Calculated properties

With DFT (r2SCAN), we obtain for VSnS4 in P3m1 (-1.5% biaxial strain in the (0001) plane) a max. atomic spin moment m$_s$ of 1.260 Bohr magnetons.
Calculations on InBTeF$_4$ in F$\bar{4}$3m, No. 216 with DFT (PBE) (remark: doubtful) yield a lowest Γ-point phonon frequency excluding acoustic modes (imaginary reported as negative) of 26.08 cm^-1.
With TASK, we obtain for GaAl3N4 in P-4m2 (-3.6% biaxial strain in the (110) plane) a m$_e$* of 0.36 m_0.
Calculations on hcp Cd ((0001)-plane biaxial strain: -3%) with DFT (PBEsol) (remark: doubtful: the k-mesh, or the interpolation on it, may be too coarse; without LO-TO splitting) yield a highest-frequency Γ mode without LO–TO splitting of 100 cm^-1.
With vdW-DF2, we obtain for Al$_4$InSb$_5$ in R3m, No. 160 (external pressure of 3 GPa) (remark: doubtful: the result may owe much to the strain of another method's geometry) a calculated band gap of 1.01 eV.
With WC, we obtain for TiZr$_2$C$_3$ in P$\bar{3}$m1, No. 164 an electronic DOS in a window of about ±0.2 eV centered on the Fermi energy of 0.155 states/eV per atom.
With Tersoff (force field), we obtain for wurtzite ZnO ((0001) in-plane biaxial strain of -2.4%, no out-of-plane cell relaxation) a lowest Γ-point phonon frequency excluding acoustic modes (imaginary reported as negative) of -30.33 cm^-1.
With PBE+D3, we obtain for Janus SnSSe (uniaxial [11$\bar{2}$0] strain of +3.6%) a harmonic mean of the directional hole effective masses of 0.743 m_0, a strain energy E$_s$ of 8.655 meV atom⁻¹ and a uniaxial normal stress (compression negative) of 2.998 GPa.
With PBE0@PBE, we obtain for TaLaBa$_2$O$_6$ in R$\bar{3}$, No. 148 a calculated band gap of 6.10 eV.
Experimentally, WO3 (P21/c) has a bulk modulus of 27 GPa. With PET-OMAD-S (machine-learned potential), we obtain for tetragonal WO$_3$ in P4/nmm, No. 129 a B$_0$ of 173 GPa.
With MACE-MPA-0 (machine-learned potential), we obtain for Sn$_2$Ge$_3$Te$_5$ in C2/m, No. 12 a G$_{VRH}$ of 25.49 GPa and a VRH-averaged elastic modulus E of 63.86 GPa.
Experimentally, CrP (Pnma) has a volume of 12.47 Å³/atom (diffraction). Calculations on CrP in P6$_3$/mmc, No. 194 with DFT (LDA) yield a volume per atom of 11.7 Å^3/atom.
With DFT (PBE), we obtain for cubic perovskite ZnRbF$_3$ in Pm$\bar{3}$m, No. 221 ((111) in-plane biaxial strain of +1.5%, no out-of-plane cell relaxation) an average nearest-neighbour interatomic distance of 2.287 Å, a shortest center-to-vertex distance in the Rb coordination polyhedron of 2.976 Å and a maximum first-shell bond length around rubidium of 3.006 Å.
Calculations on NbZr$_2$TiSi$_4$ in Pmm2, No. 25 with LDA (VWN) yield a calculated band gap of 0.00 eV.
Calculations on GaAlS3 in Cm with DFT (PBE) yield a m$_e$* of 0.20 m_0.
Calculations on Cd$_2$K$_4$CS$_2$ in P4/mmm, No. 123 (external pressure of 2 GPa) with DFT (PBEsol) yield an electronic DOS in a window of about ±0.2 eV centered on the Fermi energy of 0.464 states/eV per atom.